Simulation summary

DFT (PBE) gives spinel MnIn2O4 a cell parameter a of 9.123 Å, a density of 6.098 g/cm3, a nearest-neighbor distance averaged over all atoms of 2.128 Å, a minimum first-shell distance around In of 2.214 Å and a longest In bond length in the first coordination shell of 2.214 Å. In the lab, it shows a = 9.007 Å (powder).
DFT (PBE) gives rhombohedral MgCN2 (space group R-3m, #166) a cell parameter a of 3.301 Å, a lattice parameter c of 14.21 Å, a density of 2.389 g/cm3 and a nearest-neighbor distance averaged over all atoms of 1.479 Å. As measured, it has a = 3.273, c = 14.128 Å (powder X-ray diffraction).
DFT (PBEsol) gives orthorhombic Fe3Co2Ni7 (space group Amm2, #38) a cell parameter a of 3.462 Å, a lattice parameter b of 14.81 Å, a lattice parameter c of 4.947 Å, a density of 9.112 g/cm3, a nearest-neighbor distance averaged over all atoms of 2.445 Å and a minimum first-shell distance around Fe of 2.439 Å.
DFT (PBE) predicts that YNi4Ge2 (space group P42/mnm) has a cell parameter a of 7.284 Å and a lattice parameter c of 3.746 Å.
DFT (LDA) predicts that cubic ordered Ga0.75Al0.25N (space group P-43m, #215) has a cell parameter a of 4.433 Å, a density of 5.570 g/cm3, a nearest-neighbor distance averaged over all atoms of 1.901 Å, a minimum first-shell distance around Ga of 1.932 Å and a longest Ga bond length in the first coordination shell of 1.932 Å.
DFT (LDA) predicts that orthorhombic ordered Hf0.25Ti0.75Si (space group Pmn2_1, #31) ((001) biaxial strain, ε = -1.5%) has a cell parameter a of 3.572 Å, a lattice parameter b of 12.80 Å, a lattice parameter c of 5.035 Å, a density of 6.269 g/cm3, a nearest-neighbor distance averaged over all atoms of 2.451 Å and a minimum first-shell distance around Si of 2.366 Å.
DFT (PBEsol) gives trigonal ordered Si0.5Ge0.5 (space group P3m1, #156) ((0001) biaxial strain, ε = +2.4%) a cell parameter a of 4.024 Å, a lattice parameter c of 9.536 Å, a density of 3.753 g/cm3, a nearest-neighbor distance averaged over all atoms of 2.411 Å, a minimum first-shell distance around Si of 2.403 Å and a longest Si bond length in the first coordination shell of 2.446 Å.
DFT (PBE) gives hexagonal CrSi2 (space group P6_422, #181) (at 3 gigapascals) a cell parameter a of 4.382 Å, a lattice parameter c of 6.332 Å, a density of 5.117 g/cm3, a nearest-neighbor distance averaged over all atoms of 2.460 Å, a minimum first-shell distance around Cr of 2.462 Å and a longest Cr bond length in the first coordination shell of 2.533 Å. Experiment gives CrSi2 (P6222) at ambient pressure a = 4.422 Å. Experiment gives CrSi2 (hexagonal, P6222) at ambient pressure a density of 5 g/cm³ (theoretical density).
DFT (r2SCAN) predicts that rhombohedral ordered RuGe0.25Si0.75 (space group R3, #146) ((0001) biaxial strain, ε = +3%) has a cell parameter a of 6.885 Å, a lattice parameter c of 8.157 Å, a density of 8.347 g/cm3, a nearest-neighbor distance averaged over all atoms of 2.403 Å, a minimum first-shell distance around Si of 2.404 Å and a longest Si bond length in the first coordination shell of 3.042 Å.
PBE+U gives rhombohedral BaNiCr3O8 (space group R-3m, #166) a cell parameter a of 5.887 Å and a lattice parameter c of 19.15 Å.
DFT (PBEsol) predicts that trigonal ordered Si2.5Ge0.5C2 (space group P3m1, #156) has a cell parameter a of 3.042 Å, a lattice parameter c of 15.40 Å, a density of 3.513 g/cm3, a nearest-neighbor distance averaged over all atoms of 1.935 Å, a minimum first-shell distance around C of 1.868 Å and a longest C bond length in the first coordination shell of 1.896 Å.
DFT (PBE) predicts that monoclinic SnGeSi4N8 (space group Pm, #6) has a cell parameter a of 7.946 Å, a lattice parameter b of 3.039 Å, a lattice parameter c of 7.974 Å, a density of 4.134 g/cm3, a nearest-neighbor distance averaged over all atoms of 1.778 Å and an angle β between the conventional lattice vectors a and c of 119.8 degrees.